formula & space group & system & experiment & method & result \\
\hline
Ce15B8N25 & R-3c & - & - & r2SCAN+D4 & spin moment of Ce 0.60 μB \\
wolframite nickel tungstate & - & on the r2SCAN+U structure & NiWO4 (P2/c): smallest direct gap = 3.0 eV (nanostructure, UV-Vis-NIR absorbance) & mTASK & calculated least direct gap 2.73 eV \\